{"compound": "Ni2CoCuIn8", "space_group": "P422", "method": "r2SCAN+rVV10", "E_f [eV atom⁻¹]": -0.06}
{"compound": "orthorhombic CSi5", "space_group": "C222, #21", "system": "+3% biaxial strain in the (010) plane", "method": "PBEsol", "cell volume per atom [A^3/atom]": 16.8}
{"compound": "CdIn4P4S", "space_group": "R3m", "system": "+1% biaxial strain in the (0001) plane", "method": "PET-OMat-S (machine-learned potential)", "cell volume per atom [A^3/atom]": 26.8}
{"compound": "monoclinic ordered AgAl0.5In0.5O2", "space_group": "P2/m, #10", "method": "LDA (VWN)", "calculated energy band gap [eV]": 0.82}
{"compound": "tetragonal ordered YTa0.5Nb0.5Sn", "space_group": "P-4m2, #115", "method": "HISS", "calculated energy band gap [eV]": 0.00}
{"compound": "C7H8N4S", "space_group": "P21", "method": "RS-DDH", "calculated energy band gap [eV]": 4.88}
{"compound": "rhombohedral ordered Cd0.2Hg0.6Mg0.2Te", "space_group": "R3m, #160", "system": "at 1.5 GPa", "method": "PBEsol", "cell volume per atom [A^3/atom]": 33.1}
{"compound": "tetragonal ordered Cd0.8Zn0.2Se0.2Te0.8", "space_group": "I-4m2, #119", "method": "PET-OMAD-S (machine-learned potential)", "lowest ω_opt(Γ) (< 0 if imaginary) [cm⁻¹]": 30.09}
{"compound": "CCl3F3Si", "space_group": "C2/m", "system": "at 1 GPa", "method": "rVV10", "lowest ω_opt(Γ) (< 0 if imaginary) [cm⁻¹]": 20.48}
{"compound": "monoclinic LaLuCu2O5", "space_group": "Cm, #8", "system": "+3.6% uniaxial strain along [010]", "method": "PBEsol", "cell volume per atom [A^3/atom]": 12.9}
{"compound": "tetragonal Ni3Pd", "space_group": "I4/mmm, #139", "system": "spins ferromagnetic", "method": "OFR2", "net magnetic moment μ [Bohr magnetons per atom]": 0.62, "expt.": "Ni0.75Pd0.25 (alloy, Fm-3m): saturation moment per atom 0.59 μB"}
{"compound": "hexaiodobenzene (C6I6)", "system": "-0.75% biaxial strain in the (001) plane", "method": "r2SCAN+D3(BJ)", "harmonic mean of the directional hole effective masses [m_e]": 1.386, "elastic strain energy [meV/atom]": 0.236, "half-trace of the in-plane stress tensor (compression negative) [GPa]": -0.211}
{"compound": "orthorhombic AgPS", "space_group": "Pnma, #62", "system": "+1.5% shear strain between [010] and [100]", "method": "TM", "elastic strain energy [meV/atom]": -0.126, "σ_shear [GPa]": -0.115}
{"compound": "orthorhombic Ag2CuF4", "space_group": "Cmce, #64", "system": "+0.5% biaxial strain in the (001) plane", "method": "SCAN", "largest local magnetic moment (spin contribution) [μB]": 0.741}
{"compound": "orthorhombic Ga3AlAsBi3", "space_group": "Pmm2, #25", "method": "MACE-MPA-0 (machine-learned potential)", "modulus of rigidity (Hill average) [GPa]": 16.90, "Hill-averaged Young's modulus [GPa]": 44.96, "VRH Poisson's ratio": 0.330, "polycrystalline longitudinal sound velocity [km s⁻¹]": 3.223, "transverse wave speed cT in a polycrystalline solid [km s⁻¹]": 1.624, "Debye temperature (elastic) [K]": 173.7}
{"compound": "orthorhombic ordered CdS0.2Te0.8", "space_group": "Imm2, #44", "method": "PBEsol", "E_f [eV atom⁻¹]": -0.41}
{"compound": "V2CoAl", "space_group": "Immm", "method": "r2SCAN", "E_f [eV atom⁻¹]": -0.30}
{"compound": "monoclinic As4Se2S3", "space_group": "C2/c, #15", "system": "-2.4% uniaxial strain along [100]", "method": "r2SCAN+D3(BJ)", "electron effective mass m* [m_e]": 0.55}
{"compound": "tetragonal Pt5LiAg2", "space_group": "I4/mmm, #139", "method": "PBEsol", "D(E) averaged from about 0.2 eV below to about 0.2 eV above EF [states/eV per atom]": 0.630}
{"compound": "orthorhombic Ta2Zn", "space_group": "Fmmm, #69", "method": "PET-MAD-S 1.6 (machine-learned potential)", "cell volume per atom [A^3/atom]": 16.7}
{"compound": "rhombohedral KNbO3", "space_group": "R3m, #160", "system": "-4.5% biaxial strain in the (11-20) plane", "method": "HSE06", "electron effective mass m* [m_e]": 0.46}
{"compound": "orthorhombic InBi2Te4", "space_group": "Pbam, #55", "method": "MACE-MPA-0 (machine-learned potential)", "remark": "doubtful: it relaxed to a cell whose proportions differ from the given one's by over 8%; without LO-TO splitting", "maximum zone-center phonon frequency (no LO-TO splitting) [cm⁻¹]": 129}
{"compound": "monoclinic Mg4La4N4SO3", "space_group": "Cm, #8", "system": "+3% biaxial strain in the (001) plane", "method": "PBEsol0", "calculated smallest valence-to-conduction band gap at the same k-point [eV]": 2.624}
{"compound": "tetragonal CdGa2Te4", "space_group": "P-42m, #111", "method": "PET-MAD-S 1.6 (machine-learned potential)", "E_f [eV atom⁻¹]": -0.47}